Compound & Symmetry & System & lab value & Theory & Result \\
\hline
Li$_2$Mg$_2$HgCd$_5$ & No. 38 & compare: elements & - & LDA & DFT-LDA bandgap E$_g$ 0.00 eV \\
calcium nitride chloride & No. 166 & - & - & HSE06 & calculated minimum direct energy gap 3.50 eV \\
dipotassium peroxide & No. 64 & - & density = 2.4 g/cm³ & HSE06 & calculated minimum direct energy gap 4.08 eV; ρ$_{calc}$ 2.39 g/cm^3; ΔE vs. competing phases -120 meV atom⁻¹ \\
RuGaAl & No. 129 & - & - & r2SCAN+rVV10 & magnetization M 0.0 μB/atom \\
KBaSb & No. 216 & - & - & r2SCAN+rVV10 & formation energy from the elements -1.0 eV atom⁻¹ \\
BaBi3 & Pm-3m & - & - & r2SCAN+rVV10 & magnetization M 0.0 μB/atom \\
Li$_2$Mg$_2$Se$_3$ & No. 166 & temperature: 300, bands: hse06, carriers: holes, doping: 19 & - & strained cells' stresses (r2SCAN+rVV10) & longitudinal elastic modulus (AMSET input) 102 GPa \\
AlSi2O4(PO4) & P1 & - & - & HSE06 & calculated electronic band gap 7.2 eV \\
Ca$_2$Ga$_2$O$_2$Se$_3$ & No. 164 & - & - & HSE06 & calculated electronic band gap 0.6 eV \\
K$_4$P$_2$S$_6$ & No. 12 & - & - & LDA & 1/α at 30.4 nm (TDDFT) 84.9 nm; 1/α at 58.4 nm (TDDFT) 17.1 nm; TDDFT reflectance at 30.4 nm 0.37 %; TDDFT reflectance at 58.4 nm 2.9 %; ratio of the absorption depth at 30.4 nm to that at 58.4 nm 5.0 \\
zircon-type scandium(III) phosphate & No. 141 & - & density = 3.7 g/cm³ (tetragonal) & r2SCAN+rVV10 & ρ$_{calc}$ 3.72 g/cm^3; ΔE vs. competing phases -175 meV atom⁻¹; cohesive energy (E$_{coh}$) 6.42 eV atom⁻¹ \\
Cr$_3$GeC & No. 63 & wavelength: 633, thickness: 10 & - & PBEsol, from the optical spectrum & conduction-electron plasma energy 2.66 eV \\
Na$_2$LiPS$_4$ & No. 121 & - & - & r2SCAN+rVV10 & magnetization M 0.0 μB/atom \\
TiSiS & P4/nmm & - & - & r2SCAN & formation energy from the elements -1.1 eV atom⁻¹ \\
Nb2GeB2 & P63/mmc & - & - & r2SCAN & magnetization M 0.0 μB/atom \\
delafossite silver chromium dioxide & No. 166 & - & volume = 11.90 Å³/atom (diffraction) & r2SCAN+U & mean atomic volume 12 Å³ per atom \\